First-principles data

Experimentally, TiO2 (phase not stated) has an ionisation energy of 7.3 eV.
Q: What does PBE+U give for a (010)-oriented surface of brookite (TiO₂) (9.2 Å film)?
A: The ionization potential (IP) is 7.80 eV.

When AgTaS3 (Cmcm) is measured, the volume is 18.39 Å³/atom (diffraction).
Q: What does PET-OMAD-S (machine-learned potential) give for AgTaS₃ [Cmcm]?
A: The average volume per atom is 17.9 Å^3/atom.